First-principles data

formula, space group, system, method, remark, result, expt.
Li2CaB4C4, "P2/c, no. 13", -, r²SCAN+rVV10, -, magnetic moment 0.00 μB/atom, -
π-GdBO3, "C2/c, no. 15", -, DFT-r2SCAN, -, volume per atom 11.3 Å³/atom, "volume 11.34 Å³/atom (293 K, diffraction)"
Re3TcGa2Al2Si4, P4mm, (100) surface, DFT-r2SCAN, may be polar, γ_surf 2.21 J/m2, -
LiCuZnTe2, P-4m2, -, DFT-HSE06, -, calculated min. direct gap 1.68 eV; calculated E_g (with SOC) 1.44 eV; volumetric mass density 5.46 g/cc; ΔE vs. competing phases 78 meV atom⁻¹, -
Ti24Nb25Ge23, Pm, -, DFT-r2SCAN, -, formation enthalpy -0.53 eV per atom, -
NaPd2PtGeSi, Imm2, -, DFT-r2SCAN, -, magnetic moment 0.00 μB/atom, -
Ni2Mn2Th5N9 (017) surface, "Immm, no. 71", -, r²SCAN+rVV10, -, γ_surf 2.08 J/m2, -
HoErWB6 (311) surface, "Pbam, no. 55", -, r²SCAN+rVV10, -, work function φ 3.84 eV, -